strontium copper oxide (SrCuO2) [#63]
functional: optB88-vdW
computed band gap: 0.00 eV
experiment: optical gap 1.42 eV (roughly, for light polarised along the Cu–O chains, at 300 K, by optical absorption and photoreflectance, on a single crystal)

ordered In0.4Ga0.6P0.8As0.2 [#160]
functional: r2SCAN-L
formation energy: -0.37 eV per atom

V3S3SeTe2 [#8]
functional: TASK
net magnetic moment: 0.33 μB per atom

CsKWO2F4 [Cm]
functional: PBEsol
static dielectric constant: 10.7

CuCN [#183]
functional: HSE06+D3(BJ)
remark: doubtful: it includes the strain energy of another functional's geometry
formation energy: 0.44 eV per atom
experiment: CuCN (phase not stated): formation enthalpy 96.2 kJ/mol, or 0.332 eV/atom (298 K)

intermetallic VCrRu2 [#123]
functional: WC
density of states within about 0.4 eV of the Fermi level: 1.236 states/eV per atom
spin polarisation near the Fermi level: 43.06 %
largest spin moment on one atom: 2.009 μB

ordered Cd0.75Hg0.25Se [#156]
functional: PBEsol
remark: without LO-TO splitting
highest zone-center phonon frequency: 190 cm⁻¹

TiAlC2 [P4/mmm]
functional: PBEsol
density of states within about 0.2 eV of the Fermi level: 0.519 states/eV per atom
mean Fermi velocity: 4.313 10⁵ m/s
shear modulus (Hill average): 111.2 GPa
Young's modulus (Hill average): 286.5 GPa
elastic constant C11: 393.5 GPa
elastic constant C12: 173.4 GPa

ordered Hf0.75Zr0.25GeSb [#107]
functional: HISS
volume: 20.5 Å³ per atom

europium ruthenium iridium germanide (EuRuIrGe2) [#22]
functional: PBEsol
net magnetic moment: 1.36 μB per atom

Nb3Mo3RuCu [Pmm2]
functional: r2SCAN+SOC
density of states within about 0.2 eV of the Fermi level: 0.790 states/eV per atom

strontium magnesium arsenide (Sr2MgAs2) [#36]
functional: r2SCAN
computed band gap: 1.60 eV

Ti4N3O [#65]
functional: PBEsol
resistivity at 300 K: 19.6 μΩ cm

intermetallic Hf2WPd [#123], uniaxial [110] strain of +3%
functional: HSE06
computed band gap: 0.00 eV

titanium ruthenium silicide (TiRu2Si) [#225]
functional: HSE06
computed band gap: 0.76 eV
experiment: band gap 0.24 eV (polycrystal)

intermetallic CuAl5 [#140]
functional: HSEsol
computed band gap: 0.00 eV